DFT results

H2Al2TeSeO10 (C2, no. 5)
functional: SevenNet-0+D3(BJ) (machine-learned potential)
ω_max(Γ) of the simulation cell: 3628 cm^-1

Tl2Se5 (C2/m, no. 12), (110) face, 12.3 Å slab
functional: hybrid DFT (HSE06)
computed minimum direct band gap: 1.528 eV

Rb2AgFeF6 (Fm-3m, no. 225)
functional: hybrid DFT (HSE06)
remark: not the ground state
computed largest eigenvalue gap in the neighborhood of the Fermi level: 3.209 eV
computed energy gap between occupied and unoccupied states: 3.209 eV
maximum local spin moment: 4.323 Bohr magnetons

MgSc3Au2 (P4/mmm, no. 123), (101) face, 13.0 Å slab
functional: DFT (r2SCAN)
specific surface energy: 1.4 J/m2

Ti2Al3 (P4/m, no. 83), (110) face, 4.4 Å slab
functional: HSEsol
DOS within ~0.2 eV of E_F: 0.557 states/eV per atom

RhAuCuZn (F-43m)
functional: DFT-PBEsol
volume: 14 Å³/atom

Al2TeSe (P3m1, no. 156), cadmium-for-aluminum substitution (site 2 of 4), 1 out of 16
functional: HSE06+D3(BJ)
computed largest eigenvalue gap in the neighborhood of the Fermi level: 1.154 eV
computed energy gap between occupied and unoccupied states: 0.000 eV

Na2ThAg2Se4 (C2/m)
functional: HISS
computed band-gap energy: 2.3 eV

VCu2 (P6/mmm, no. 191), (10-10) face, 7.2 Å slab
functional: WC
DOS within ~0.2 eV of E_F: 0.990 states/eV per atom

U2Co2In (P4/mbm, no. 127)
functional: DFT (r2SCAN)
cell parameter a: 7.388 angstrom
unit cell dimension c: 3.249 angstrom
measured: a = 7.361 Å (X-ray diffraction)

Cs2SnCl2At2 (I4/mmm), (100) surface, 13.9 Å film
functional: hybrid DFT (HSE06)
EA: 2.6 eV

KBa2BiO5 (Immm, no. 71), (010) face, 12.9 Å slab
functional: hybrid DFT (HSE06)
VBM depth below vacuum: 5.6 eV